First-principles data

compound	symmetry	system	theory	remark	result	experiment
ordered Hf0.25Zr0.75O2	Pmmm	-	vdW-DF-C09	-	reciprocal of the direction-averaged inverse hole effective mass 1.931 mₑ	-
ordered HfGe0.5Sn0.5	R3m	-	GGA-PBE	-	density of states within about 0.2 eV of the Fermi energy 0.492 states/eV per atom; average Fermi velocity 4.368 10⁵ m/s; Hill-averaged shear modulus GH 40.13 GPa; modulus of elasticity (Hill average) 104.5 GPa; elastic stiffness c11 114.1 GPa; elastic stiffness c12 58.16 GPa	-
GeO2	Cc	+1.5% biaxial strain in the (001) plane, other dimensions held	LDA	-	calculated lowest direct bandgap 3.162 eV	unstrained GeO2 (rutile, P42/mnm): band gap = 4.68 eV
SbAl	I41/amd	on the lattice of TiAl	GGA-PBE	-	mean nearest-neighbour distance 2.727 angstrom; average Sb-site bond length (12 nearest neighbors) 2.862 angstrom	-
monoclinic InSe	-	-	HSE06+D3(BJ)	-	calculated lowest direct bandgap 1.746 eV	InSe (rhombohedral, R3m): smallest direct gap = 1.35 eV
AlInO3	C2/m	-	GGA-PBEsol	doubtful: it includes the strain energy of another functional's geometry	E_f -2.2 eV per atom	-
Th2SbN2	I4/mmm	-	r2SCAN+SOC	-	volume 23 A^3/atom	volume = 22.25 Å³/atom (diffraction)
ordered Mg0.5Zn0.5O	Pmn21	-	PBE+U	-	volume 12 A^3/atom	-
Sn3HfO8	Immm	-	GGA-PBE	-	D_calc 7.233 g/cm3; mean nearest-neighbour distance 2.093 angstrom; a-axis length 6.485 angstrom; lattice constant b 6.837 angstrom; c-axis lattice parameter 6.862 angstrom; average Sn-site bond length (6 nearest neighbors) 2.096 angstrom	-
PbSiGe2	P-4m2	+1% biaxial strain in the (001) plane, other dimensions held	rev-vdW-DF2	-	density of states within about 0.2 eV of the Fermi energy 0.123 states/eV per atom; E_strain 1.865 meV per atom; average in-plane normal stress (+ tensile, − compressive) 1.099 GPa	-
Co5Pt3Ni2	P4/mmm	-	GGA-PBEsol	-	volume 12 A^3/atom	-
ordered WSe1.5S0.5	-	nanosheet, +1% uniaxial strain along a shortest lattice vector	Stillinger-Weber (force field)	-	E_strain 1.160 meV per atom; uniaxial stress (tension positive) 1.213 N/m	-
cubic Na3SbSe4	I-43m	+2% biaxial strain in the (001) plane, other dimensions held	HSE03	-	calculated band-gap energy 1.7 eV	-
HfSiO4	F-43m	-0.8% biaxial strain in the (001) plane	GGA-PBE	without LO-TO splitting	highest Γ-point phonon frequency 1061 1/cm	unstrained HfSiO4 (I41/amd): highest zone-centre phonon = 1018 cm⁻¹ (Raman spectroscopy)
Li2MnCoAs2	P-4m2	+1.2% biaxial strain in the (001) plane	GGA-PBE	doubtful	a-axis length 3.862 angstrom; c-axis lattice parameter 6.202 angstrom; D_calc 4.983 g/cm3; mean nearest-neighbour distance 2.502 angstrom; shortest Co–neighbor distance in the first coordination shell 2.412 angstrom; d_max from Co to its first coordination shell 2.834 angstrom	-
Rh	Fm-3m	at 5 GPa	GGA-PBEsol	-	calculated band-gap energy 0.0 eV	Rh (Fm-3m) at ambient pressure: band gap = 0 eV (a metal, no gap)
OsHgSr2O6	Fm-3m	-	GGA-PBEsol	-	density of states within about 0.2 eV of the Fermi energy 0.440 states/eV per atom; spin polarization ratio near the Fermi energy 97.85 %; largest atomic spin magnetic moment 1.288 Bohr magnetons	-
Ti2WNbO8	P2/m	-	RPBE	-	calculated band-gap energy 0.0 eV	-
Bi2ScAlO6	P4/mmm	-	GGA-PBE	-	D_calc 7.941 g/cm3; mean nearest-neighbour distance 2.082 angstrom; a-axis length 3.968 angstrom; c-axis lattice parameter 7.783 angstrom; average Bi-site bond length (12 nearest neighbors) 2.788 angstrom	-
PbSe	Fm-3m	on the lattice of PbS	GGA-PBE	without LO-TO splitting	highest Γ-point phonon frequency 80 1/cm	unstrained PbSe (Fm-3m): zone-centre TO phonon = 44 cm⁻¹ (300 K)
AuInO	Cmme	-	LDA	-	volume 19 A^3/atom	-
rhombohedral FeBiO3	R3c	at 15 GPa	r²SCAN	-	net magnetization 0.0 μB per atom	FeBiO3 (perovskite): saturation moment per atom = 0.01 μB (in a saturating field, 5 K, weak ferromagnetism of canted antiferromagnet, epitaxial film, SQUID magnetometry)
Ga6PdLa	P4/mmm	-	PBE+rVV10L	-	density of states within about 0.2 eV of the Fermi energy 0.325 states/eV per atom	-
In3Ga4AlSe8	P3m1	-	r2SCAN+D3(BJ)	doubtful: it includes the strain energy of another functional's geometry	E_f -0.7 eV per atom	-